manganese iridium cobalt silicide (Mn<sub>4</sub>IrCoSi<sub>2</sub>) (#115), Rh-on-Ir substitution (RhIr), 1 of 4 replaced by DFT-PBEsol => length of lattice vector a 3.999 Å, lattice parameter c 5.655 Å, average of the 8 shortest interatomic distances from the doping site 2.479 Å, relative change in volume per atom -0.181 %
BiCGeSc<sub>4</sub> (#11), Cd-on-Bi substitution (CdBi), 1 of 4 replaced by DFT (r2SCAN) => length of lattice vector a 6.237 Å, b lattice parameter 6.246 Å, lattice parameter c 7.935 Å, average of the 9 shortest interatomic distances from the doping site 3.006 Å, relative change in volume per atom -0.517 %
stibnite S<sub>3</sub>Sb<sub>2</sub> (#62) by r²SCAN+D3(BJ) => length of lattice vector a 11.44 Å, b lattice parameter 3.834 Å, lattice parameter c 11.16 Å, calculated density 4.610 g/cm³, average nearest-neighbor distance ⟨d<sub>NN</sub>⟩ 2.506 Å, mean Sb–neighbor distance (3 nearest neighbors) 2.571 Å [measured: a = 11.314, b = 3.837, c = 11.234 Å (X-ray diffraction, on the paper's own axes), density 4.64 g/cm³ (black, 298 K)]
strontium titanium osmium oxide (Sr<sub>2</sub>TiOsO<sub>6</sub>) (#225), F-on-O substitution (FO), 1 of 18 replaced by DFT (r2SCAN) => length of lattice vector a 7.864 Å, average of the 2 shortest interatomic distances from the doping site 2.124 Å, relative change in volume per atom 0.814 %
thortveitite-type In<sub>2</sub>O<sub>7</sub>Si<sub>2</sub>, C-on-O substitution (CO) (site 3 of 3), 1 of 28 replaced by DFT (r2SCAN) => length of lattice vector a 6.654 Å, b lattice parameter 8.691 Å, lattice parameter c 4.735 Å, mean distance between the dopant and the closest atom 1.801 Å, relative change in volume per atom 1.183 %
radium iridium platinum oxide (RaIrPtO<sub>6</sub>) (#149) by DFT (r2SCAN) => length of lattice vector a 5.301 Å, lattice parameter c 5.917 Å, calculated density 8.181 g/cm³, average nearest-neighbor distance ⟨d<sub>NN</sub>⟩ 2.049 Å, mean O–neighbor distance (2 nearest neighbors) 1.983 Å
Sr-Al compound SrAl<sub>12</sub> (#139) by DFT (r2SCAN) => length of lattice vector a 9.334 Å, lattice parameter c 5.390 Å
F<sub>16</sub>La<sub>3</sub>Na<sub>3</sub>O<sub>2</sub>Sr<sub>3</sub> (#1), two dopants in close proximity by hybrid DFT (HSE06) => length of lattice vector a 7.197 Å, b lattice parameter 7.394 Å, lattice parameter c 7.488 Å, shortest O–O distance 1.477 Å
Sr-Ca-Y-Pt compound SrCa<sub>2</sub>YPt (#10), Ba-on-Sr substitution (BaSr), 1 of 6 replaced by DFT-PBEsol => length of lattice vector a 5.424 Å, b lattice parameter 5.683 Å, lattice parameter c 5.685 Å, average of the 12 shortest interatomic distances from the doping site 3.993 Å, relative change in volume per atom 0.332 %
SrWO4 (C2/c), Ni substituting for W, 1 in 4 by DFT (r2SCAN) => length of lattice vector a 7.649 Å, b lattice parameter 12.00 Å, lattice parameter c 5.412 Å, average of the 4 shortest interatomic distances from the doping site 1.718 Å, relative change in volume per atom -0.203 %
YSc2Rh3 (P4/mmm), Au substituting for Rh (13-fold site), 1 in 12 by DFT (r2SCAN) => length of lattice vector a 3.256 Å, lattice parameter c 10.12 Å, average of the 13 shortest interatomic distances from the doping site 3.040 Å, relative change in volume per atom 1.399 %
strontium manganese antimonide (SrMnSb<sub>2</sub>) (#129) by DFT (r2SCAN) (remark: not the ground state) => length of lattice vector a 4.430 Å, lattice parameter c 11.78 Å
scandium indium nitride (Sc<sub>2</sub>InN<sub>3</sub>) (#139) by hybrid DFT (HSE06) => length of lattice vector a 3.208 Å, lattice parameter c 13.67 Å, calculated density 5.824 g/cm³, average nearest-neighbor distance ⟨d<sub>NN</sub>⟩ 2.227 Å, mean In–neighbor distance (6 nearest neighbors) 2.291 Å
Al<sub>3</sub>As<sub>5</sub>B<sub>2</sub> (#160) by hybrid DFT (HSE06) => length of lattice vector a 3.755 Å, lattice parameter c 47.09 Å, calculated density 4.134 g/cm³, average nearest-neighbor distance ⟨d<sub>NN</sub>⟩ 2.231 Å, closest atom–atom distance 2.072 Å
magnesium nickel oxide (Mg<sub>4</sub>NiO<sub>5</sub>) (#12) by DFT (r2SCAN) => length of lattice vector a 9.830 Å, b lattice parameter 2.971 Å, lattice parameter c 7.259 Å, calculated density 4.244 g/cm³, average nearest-neighbor distance ⟨d<sub>NN</sub>⟩ 2.086 Å, angle between the a and c axes of the conventional cell 119.4 degrees
yttrium zinc nitride (Y<sub>4</sub>ZnN<sub>3</sub>) (#194) by DFT (r2SCAN) => length of lattice vector a 3.476 Å, lattice parameter c 26.29 Å
Sn5BiSe6 (C2/m), In substituting for Sn (site 3 of 3), 1 in 20 by DFT (r2SCAN) (remark: doubtful: the cells may differ in a second way, such as a distortion that only some of them made, so their differences needn't come from the stated change) => length of lattice vector a 7.397 Å, b lattice parameter 12.98 Å, lattice parameter c 7.414 Å, relative change in volume per atom 1.115 %
CGaTi<sub>2</sub> MAX phase, Cu-on-Ga substitution (CuGa), doped with 12.5% copper by DFT (r2SCAN) => length of lattice vector a 3.060 Å, lattice parameter c 13.38 Å, average of the 12 shortest interatomic distances from the doping site 2.932 Å, relative change in volume per atom -0.336 %
yttrium cobalt germanide (Y<sub>2</sub>Co<sub>3</sub>Ge) (#166) by DFT (r2SCAN) => length of lattice vector a 5.246 Å, lattice parameter c 11.68 Å
cobalt hafnium fluoride (CoHfF<sub>6</sub>) (#148) by DFT-PBEsol => length of lattice vector a 5.681 Å, lattice parameter c 13.78 Å
HfAu4Ga (Cmmm) by DFT (r2SCAN) => length of lattice vector a 4.940 Å, b lattice parameter 8.696 Å, lattice parameter c 4.931 Å, calculated density 16.25 g/cm³, average nearest-neighbor distance ⟨d<sub>NN</sub>⟩ 2.847 Å, closest atom–atom distance 2.841 Å
Ge<sub>7</sub>Se<sub>3</sub>SnTe<sub>5</sub> (#6) by DFT (r2SCAN) => length of lattice vector a 8.868 Å, b lattice parameter 4.134 Å, lattice parameter c 12.44 Å
Ag (#225) by DFT (r2SCAN) => length of lattice vector a 4.103 Å, calculated density 10.37 g/cm³, average nearest-neighbor distance ⟨d<sub>NN</sub>⟩ 2.901 Å, closest atom–atom distance 2.901 Å [measured: a = 4.086 Å (fcc, 298 K), density 10.49 g/cm³ (at STP)]
zinc cadmium telluride (ZnCdTe<sub>2</sub>) (#156), P-on-Te substitution (PTe) (site 5 of 6), 1 of 18 replaced by DFT (r2SCAN) => length of lattice vector a 4.418 Å, lattice parameter c 22.14 Å, average of the 4 shortest interatomic distances from the doping site 2.494 Å, relative change in volume per atom -2.131 %
Ca-Zn-In compound Ca<sub>3</sub>Zn<sub>8</sub>In<sub>3</sub> (#12), Ga-on-In substitution (GaIn) (8-fold site), 1 of 6 replaced by DFT (r2SCAN) => length of lattice vector a 13.85 Å, b lattice parameter 9.751 Å, lattice parameter c 4.361 Å, average of the 8 shortest interatomic distances from the doping site 2.847 Å, relative change in volume per atom -1.465 %
magnesium mercury zinc telluride (MgHg<sub>2</sub>ZnTe<sub>4</sub>) (#156) by DFT (r2SCAN) => length of lattice vector a 4.540 Å, lattice parameter c 14.93 Å
2H-CuO<sub>2</sub>Sc, Si-on-O substitution (SiO), doped with 25% silicon by DFT (r2SCAN) => length of lattice vector a 3.210 Å, lattice parameter c 12.81 Å, mean distance between the dopant and the closest atom 2.191 Å, relative change in volume per atom 12.41 %
Si7Ge3Sn4 (P1), Ga substituting for Sn (next to 1 Si and 3 Sn), 1 in 8 by DFT (r2SCAN) => length of lattice vector a 4.004 Å, b lattice parameter 5.781 Å, lattice parameter c 14.88 Å, average of the 4 shortest interatomic distances from the doping site 2.565 Å, relative change in volume per atom -1.730 %
Al<sub>2</sub>GeN<sub>4</sub>Zn (#121) by DFT (r2SCAN) => length of lattice vector a 4.462 Å, lattice parameter c 8.725 Å
Ni-Cu compound Ni<sub>2</sub>Cu (#15) by DFT-PBEsol => length of lattice vector a 7.403 Å, b lattice parameter 4.279 Å, lattice parameter c 4.708 Å, calculated density 9.378 g/cm³, average nearest-neighbor distance ⟨d<sub>NN</sub>⟩ 2.453 Å, angle between the a and c axes of the conventional cell 120.8 degrees
strontium copper oxide (Sr<sub>5</sub>Cu<sub>2</sub>O<sub>8</sub>) (#139) by hybrid DFT (HSE06) => length of lattice vector a 8.070 Å, lattice parameter c 6.509 Å
Mg2TaN3 (C2/c), Si substituting for N (next to 3 Mg and 2 Ta), 1 in 24 by DFT (r2SCAN) => length of lattice vector a 9.490 Å, b lattice parameter 6.204 Å, lattice parameter c 5.773 Å, average of the 5 shortest interatomic distances from the doping site 2.312 Å, relative change in volume per atom 2.046 %